Computed values

When GeSiN2O (space group P21) (-1% biaxial strain in the (100) plane) is calculated with MACE-MPA-0 (machine-learned potential), the mean atomic volume is 13.0 Å^3/atom. When CuAlC₂O₆ (space group R3̄) (biaxial ε∥ = +0.75%, (0001) plane) is calculated with HSE03, the calculated energy band gap is 3.18 eV. We ran rVV10 on GeSc₄Te₇ (space group P3̄m1) and found that its electron effective mass is 0.69 m_e. We ran PBE+D4 on wurtzite aluminium nitride (space group P6₃mc) (biaxial ε∥ = +2.4%, (0001) plane) and found that its lowest q = 0 optical phonon frequency ν_opt (minus sign if imaginary) is 246.5 cm-1 and its average high-frequency dielectric constant is 4.566. Experiment gives unstrained AlN (P63mc) an electronic permittivity of 4.6. We ran DFT-PBEsol on Zn4SSe2Te (space group Pmm2) (+1% uniaxial strain along [100]) and found that its electron effective mass is 0.10 m_e. We ran DFT-r2SCAN on argentic oxide (space group P4₂/mmc) (biaxial ε∥ = +0.8%, (001) plane) and found that its calculated energy band gap is 0.00 eV. Experiment gives unstrained AgO (P21/c) a band gap of 1.1 eV (upper end of a quoted experimental range). We ran DFT (LDA) on AgIn (space group P4/mmm) (at the lattice parameters of CuIn) and found that its DOS within ~0.2 eV of EF is 0.323 states/eV per atom and its avg. Fermi velocity vF is 11.96 10⁵ m/s. When MgCd₂Se₃ (space group Imm2) is calculated with DFT-PBE, the calculated energy band gap is 1.23 eV. When TiNbCr₂C₂ (space group P4mm) is calculated with DFT-PBEsol, the mass density is 6.769 g/cc, the mean nearest-neighbor separation is 1.996 angstrom, the lattice parameter along the a axis is 3.061 angstrom, the c-axis lattice parameter is 7.038 angstrom and the Nb-site bond length averaged over the 5 nearest neighbours is 2.161 angstrom. When In₂Al₃P₂As₃ (space group Imm2) (at the lattice parameters of Ga₂Al₃P₂As₃) is calculated with DFT-PBEsol, the electron effective mass is 0.31 m_e. We ran optB88-vdW on GaAl₂B₂N₅ (space group R3m) (remark: doubtful: it includes the strain energy of another functional's geometry) and found that its enthalpy of formation is -1.04 eV per atom. We ran DFT-PBE on ScTaN2F2 (space group P-4m2) (on the lattice of YTaN2F2) and found that its mean nearest-neighbor separation is 2.044 angstrom and its Sc-site bond length averaged over the 4 nearest neighbours is 2.034 angstrom. When a sheet of BiSb₃S₆ is calculated with PBE0@PBE (remark: doubtful), the IP is 6.26 eV. We ran PET-OMat-S+D3(BJ) (machine-learned potential) on W₂Mo₂S₅Se₃ (space group Pm) (+2.4% strain applied along the [100] axis) and found that its mean atomic volume is 18.7 Å^3/atom. We ran r2SCAN+rVV10 on Pd₃Fe (space group Pm3̄m) (at the lattice parameters of Ni₃Fe) and found that its DOS within ~0.2 eV of EF is 0.614 states/eV per atom, its avg. Fermi velocity vF is 4.277 10⁵ m/s, its spin polarisation of the electronic states near the Fermi level is -46.47 % and its largest local magnetic moment (spin contribution) is 3.213 μ_B. In experiments on unstrained Pd3Fe (Cu3Au (L1_2) type, ordered, Pm-3m), the ordered moment is 3 μB (for Fe, extrapolated to 0 K, neutron diffraction and magnetization). When In₂GaAs₃ (space group Imm2) (at the lattice parameters of In₂GaP₃) is calculated with DFT-r2SCAN (remark: without LO-TO splitting), the highest Γ-point phonon frequency is 293 cm-1. We ran PET-OMat-S (machine-learned potential) on a sheet of NiZnPCl and found that its enthalpy of formation is -0.14 eV per atom. When akimotoite (MgSiO3) (space group R-3) is calculated with DFT-PBE, the mean atomic volume is 9.0 Å^3/atom. Experiment gives it a volume of 8.75 Å³/atom (diffraction). When In₃Sn (space group Cm) is calculated with DFT-PBEsol, the DOS within ~0.2 eV of EF is 0.351 states/eV per atom, the G_VRH is 12.20 GPa and the isotropic Young's modulus in the Voigt–Reuss–Hill (VRH) scheme is 33.15 GPa. We ran SevenNet-0+D3(BJ) (machine-learned potential) on BaAl2ZrO6 (space group R32) (remark: without LO-TO splitting) and found that its highest Γ-point phonon frequency is 777 cm-1. We ran DFT-PBEsol on a sheet of KI (on the lattice of TlI) and found that its EA is 1.67 eV. We ran DFT-PBEsol on Hf₂ZrNbO₈ (space group Pmm2) (under biaxial strain of +2% in the (001) plane, other dimensions fixed) and found that its mean in-plane stress σ∥ (positive = tensile) is 11.79 GPa. When ordered Hf₀.₅Ti₀.₅O₂ (space group Pmc2₁) (biaxial ε∥ = -0.75%, (100) plane) is calculated with DFT-r2SCAN, the lowest q = 0 optical phonon frequency ν_opt (minus sign if imaginary) is 34.29 cm-1, the average high-frequency dielectric constant is 3.458 and the directionally averaged long-wavelength refractive index is 1.859. In experiments on Hf0.5Ti0.5O2 (orthorhombic, Pbcn), the refractive index is 2.2 (film, at 550 nm, annealed, XPS Hf:Ti 0.38:0.62). When InY₃Al₂N₆ (space group P3m1) is calculated with HSE06@PBE, the calculated smallest direct gap is 2.077 eV.